YAuNiGe2 in I-4m2
functional: DFT-PBEsol
compression modulus: 121 GPa

Sc4S3O4 in Amm2
functional: SevenNet-0+D3(BJ) (machine-learned potential)
remark: without LO-TO splitting
maximum zone-center phonon frequency (no LO-TO splitting): 578 cm^-1

HfTiN2S in I4mm, +0.5% biaxial strain parallel to (001)
functional: DFT-PBEsol
remark: without LO-TO splitting
maximum zone-center phonon frequency (no LO-TO splitting): 667 cm^-1

B2NP in P-4m2, +1.2% biaxial strain parallel to (110)
functional: GLLB-SC
theoretical Eg: 1.85 eV

Sr3VPO8 in R3m
functional: r²SCAN+D3(BJ)-ATM
remark: without LO-TO splitting
maximum zone-center phonon frequency (no LO-TO splitting): 1036 cm^-1

La6Sc2SO in Fm-3m
functional: LAK
near-Fermi-level density of states (DOS, window half-width ≈ 0.4 eV): 1.136 states/eV per atom

ditungsten nitride in Pmmn
functional: RPA@r²SCAN
ΔHf: -0.16 eV/atom
lab value: W2N (Fm-3m): formation enthalpy = -71.13 kJ/mol, or -0.24573 eV/atom (298 K)

Li2Ge in Cmcm
functional: DFT (LDA)
near-Fermi-level density of states (DOS, window half-width ≈ 0.2 eV): 0.214 states/eV per atom

Na3Pd in I4/mmm
functional: DFT (r2SCAN)
atomic volume: 22.8 A^3/atom

InGaBP3 in P3m1
functional: MACE-MPA-0 (machine-learned potential)
ΔHf: -0.01 eV/atom

1T-HfS2 in P-3m1, -1.5% uniaxial strain along [11-20]
functional: r²SCAN+D3(BJ)
wavenumber of the lowest-lying optical phonon at the Brillouin zone centre (negative if imaginary): 158.5 cm^-1
orientation-averaged phonon thermal conductivity at 300 K: 14.27 W/(m·K)
phonon thermal conductivity perpendicular to the c-axis at 300 K: 19.89 W/(m·K)
c-axis κ_lat at 300 K: 3.023 W/(m·K)
mean phonon thermal conductivity κph at 300 K, excluding phonon-isotope scattering: 14.38 W/(m·K)

BaNbCuAs2 in I-4m2
functional: DFT-PBEsol
compression modulus: 70 GPa

La2SSe2 in Immm
functional: PET-OMAD-S (machine-learned potential)
wavenumber of the lowest-lying optical phonon at the Brillouin zone centre (negative if imaginary): 53.43 cm^-1

K2MoF5 in P4/mmm
functional: PET-OMat-S (machine-learned potential)
remark: not the ground state
wavenumber of the lowest-lying optical phonon at the Brillouin zone centre (negative if imaginary): -69.42 cm^-1

MgZn2O3 in I-4m2, at 8 gigapascals
functional: DFT-PBEsol
remark: without LO-TO splitting
maximum zone-center phonon frequency (no LO-TO splitting): 614 cm^-1

Cu5Au in C2/m
functional: DFT (r2SCAN)
atomic volume: 12.6 A^3/atom

AlCoF6 in R-3
functional: DFT-PBEsol
ΔHf: -2.60 eV/atom

VRh in P4/mmm
functional: r²SCAN+SOC
atomic volume: 13.4 A^3/atom
lab value: volume = 13.58 Å³/atom (diffraction)

NiO2F2 in P-1, on the lattice of PdO2F2
functional: rVV10
net spin moment: 0.00 μB/atom

molybdenum diphosphide in C2/m
functional: hybrid DFT (HSE06)
near-Fermi-level density of states (DOS, window half-width ≈ 0.2 eV): 0.122 states/eV per atom
Voigt–Reuss–Hill shear modulus: 137.0 GPa
E_VRH: 335.8 GPa
Poisson's ratio from the Hill-averaged bulk and shear moduli: 0.226
isotropic aggregate VP: 7.948 km/s
shear sound speed (polycrystalline): 4.731 km/s

SnSi3O8 in P1
functional: vdW-DF-C09
remark: doubtful: it includes the strain energy of another functional's geometry
mixing energy relative to SnO2 and SiO2 in the I-4 structure: 9.607 meV atom⁻¹

MgSnPAs in Cc
functional: hybrid DFT (HSE06)
ΔHf: -0.39 eV/atom

MgZrTiO5 in Cmc21
functional: DD-r²SCANH
theoretical Eg: 6.09 eV

ScRhCuAl in F-43m
functional: OFR2
ΔHf: -0.67 eV/atom

pyrite-type silicon dioxide, at 3 gigapascals
functional: AM05
atomic volume: 7.3 A^3/atom
lab value: SiO2 (P3221) at ambient pressure: volume = 12.55 Å³/atom (diffraction)

ZrSnTi2Te8 in C2/m
functional: r²SCAN+D3(BJ)
atomic volume: 29.8 A^3/atom

VIr in C2/m
functional: HSE12s
theoretical Eg: 0.00 eV

MgRuPdIn in F-43m, under biaxial strain of -2.4% in the (111) plane, other dimensions fixed
functional: DFT (r2SCAN)
remark: without LO-TO splitting
maximum zone-center phonon frequency (no LO-TO splitting): 307 cm^-1

SbB3P2As2 in P3m1
functional: hybrid DFT (HSE06)
atomic volume: 15.6 A^3/atom

SrNi2As2 in I4/mmm, -1.5% biaxial strain parallel to (100)
functional: hybrid DFT (HSE06)
wavenumber of the lowest-lying optical phonon at the Brillouin zone centre (negative if imaginary): 32.60 cm^-1

HgBe3S3Se in R3m, -1% uniaxial strain along [11-20]
functional: DFT (r2SCAN)
low-frequency dielectric constant: 10.5

Y4S3O4 in Amm2
functional: DFT (r2SCAN)
theoretical direct gap Eg,dir: 2.399 eV